{"compound": "Fe2Ge4La3", "space_group": "C2/m", "method": "MACE-MPA-0 (machine-learned potential)", "formation energy [eV atom⁻¹]": -0.61}
{"compound": "In3Mn2Ni", "space_group": "P4/mmm", "method": "DFT (r2SCAN)", "a-axis lattice constant [Å]": 3.053, "lattice constant c [Å]": 11.12, "crystallographic density Dx [g/cm³]": 8.221, "mean distance to the closest neighbouring atom [Å]": 2.809}
{"compound": "Ag3Cd3Mg2", "space_group": "P-6m2", "system": "uniaxial strain ε = +0.8% along [1-100]", "method": "DFT (r2SCAN)", "volume per atom [Å³/atom]": 19.0}
{"compound": "C2N2O6Se2", "space_group": "C2/c", "system": "at the lattice parameters of C2N2O6S2", "method": "r²SCAN+D3(BJ)", "effective mass of electrons [mₑ]": 0.85}
{"compound": "MnI2", "space_group": "C2/m", "system": "on the lattice of MnAt2", "method": "PBEsol+DMFT", "max. long-lived d moment (PM state) [μB]": 4.882, "largest instantaneous d-shell magnetic moment [μB]": 4.894}
{"compound": "C8H4Br2O2", "space_group": "C2/c", "method": "DFT (LDA)", "volume per atom [Å³/atom]": 11.5, "experiment": "volume 13.29 Å³/atom (200 K, diffraction)"}
{"compound": "Cu3S4Sb", "space_group": "P-43m", "system": "ε_biax = -3% in the (110) plane", "method": "DFT (r2SCAN)", "electronic density of states near the Fermi level (within about 0.2 eV) [states/eV per atom]": 0.166, "strain-induced change in total energy [meV atom⁻¹]": 2.696, "⟨σ∥⟩ (tension positive) [GPa]": -1.292}
{"compound": "HfSe6SnZr", "space_group": "R-3", "system": "R-3 ordering, 0% unlike pairs", "method": "HSE06+D3", "crystallographic density Dx [g/cm³]": 6.039, "mean distance to the closest neighbouring atom [Å]": 2.681, "a-axis lattice constant [Å]": 6.549, "lattice constant c [Å]": 38.30}
{"compound": "Ru7Ti2", "space_group": "Fmmm", "method": "DFT (r2SCAN)", "electronic density of states near the Fermi level (within about 0.2 eV) [states/eV per atom]": 1.204}
{"compound": "HfTaO4", "space_group": "P4/nmm", "system": "at 5 GPa", "method": "DFT (r2SCAN)", "a-axis lattice constant [Å]": 3.533, "lattice constant c [Å]": 9.885, "crystallographic density Dx [g/cm³]": 11.40, "mean distance to the closest neighbouring atom [Å]": 2.152, "shortest O–neighbor distance in the first coordination shell [Å]": 2.146, "maximum distance from O to its first-shell neighbors [Å]": 2.506}
{"compound": "BGa2N3", "space_group": "Imm2", "system": "at a pressure of 10 GPa", "method": "BLYP", "harmonic average of the effective mass of holes over crystal directions [mₑ]": 0.532}
{"compound": "AsBa4Se3", "space_group": "Pm-3m", "method": "WC", "bulk modulus K [GPa]": 39}